Calculated properties

Fe3Ge (space group Pm-3m)
functional: TM
density of states within about 0.2 eV of the Fermi level: 0.660 states/eV per atom
mean Fermi velocity: 2.822 10⁵ m/s
spin polarisation near the Fermi level: -39.91 %
largest spin moment on one atom: 2.187 μB
experiment: ordered moment = 2.2 μB (for Fe, magnetization and Mossbauer spectroscopy)

LaBi (space group P4/mmm), at 3 GPa
functional: SCAN
density of states within about 0.2 eV of the Fermi level: 0.383 states/eV per atom

ordered Hf0.2Ti0.8N (space group I4/mmm), +2.25% uniaxial strain along [110]
functional: HSE06
density of states within about 0.2 eV of the Fermi level: 0.341 states/eV per atom
energy relative to the unstrained cell: 7.795 meV/atom
uniaxial stress, positive in tension: 10.69 GPa

Ta2TiMoSi4 (space group Pmm2), +1% uniaxial strain along [010]
functional: LDA
density of states within about 0.2 eV of the Fermi level: 0.434 states/eV per atom
energy relative to the unstrained cell: 1.114 meV/atom
uniaxial stress, positive in tension: 2.236 GPa

NiAgCu5 (space group R3m), -1% biaxial strain in the (0001) plane
functional: r2SCAN+rVV10
density of states within about 0.2 eV of the Fermi level: 0.417 states/eV per atom

Sb2RuFeO6 (space group Cm), -1.5% uniaxial strain along [100]
functional: r2SCAN
density of states within about 0.2 eV of the Fermi level: 0.264 states/eV per atom
spin polarisation near the Fermi level: -99.81 %
largest spin moment on one atom: 4.053 μB
energy relative to the unstrained cell: 1.061 meV/atom
uniaxial stress, positive in tension: -1.482 GPa

Fe2PtNi3 (space group P4/mmm), -0.8% biaxial strain in the (001) plane
functional: PBEsol
density of states within about 0.2 eV of the Fermi level: 1.028 states/eV per atom
spin polarisation near the Fermi level: -48.63 %
largest spin moment on one atom: 2.639 μB
energy relative to the unstrained cell: 1.274 meV/atom
mean in-plane stress, positive in tension: -2.485 GPa

TiCrIrZn (space group F-43m), -1% uniaxial strain along [001]
functional: PBEsol
density of states within about 0.2 eV of the Fermi level: 0.265 states/eV per atom
mean Fermi velocity: 2.234 10⁵ m/s
spin polarisation near the Fermi level: -68.66 %
largest spin moment on one atom: 2.804 μB
magnetocrystalline anisotropy (positive for an easy axis): -0.041 meV/atom
magnetocrystalline anisotropy per volume (positive for an easy axis): -0.472 MJ/m³

ScPt2Ni (space group I4/mmm)
functional: r2SCAN
density of states within about 0.2 eV of the Fermi level: 1.014 states/eV per atom
mean Fermi velocity: 2.469 10⁵ m/s
spin polarisation near the Fermi level: -68.52 %
largest spin moment on one atom: 0.729 μB

Ru3Ni2Al5 (space group P2/m)
functional: LAK
density of states within about 0.2 eV of the Fermi level: 0.193 states/eV per atom

ordered Ge0.9Sn0.1 (space group I-4), -1.6% biaxial strain in the (001) plane
functional: PBEsol
density of states within about 0.2 eV of the Fermi level: 0.015 states/eV per atom
energy relative to the unstrained cell: 4.685 meV/atom
mean in-plane stress, positive in tension: -1.962 GPa

B2 TiRu, -1% uniaxial strain along [111]
functional: PBEsol
density of states within about 0.2 eV of the Fermi level: 0.262 states/eV per atom
mean Fermi velocity: 6.931 10⁵ m/s
energy relative to the unstrained cell: 1.184 meV/atom
uniaxial stress, positive in tension: -2.534 GPa

TaNbCo4Mo2 (space group P-4m2)
functional: LAK
density of states within about 0.2 eV of the Fermi level: 1.294 states/eV per atom

Hf2In2C (space group R-3m), +3% biaxial strain in the (0001) plane
functional: r2SCAN+SOC
density of states within about 0.2 eV of the Fermi level: 0.333 states/eV per atom

Ti2BiSb3 (space group Fmm2), +0.5% biaxial strain in the (001) plane
functional: HSEsol
density of states within about 0.2 eV of the Fermi level: 0.195 states/eV per atom

CaAg6Sb2 (space group P4/mmm)
functional: r2SCAN
density of states within about 0.2 eV of the Fermi level: 0.312 states/eV per atom
elastic constant C12: 40.15 GPa
elastic constant C13: 60.59 GPa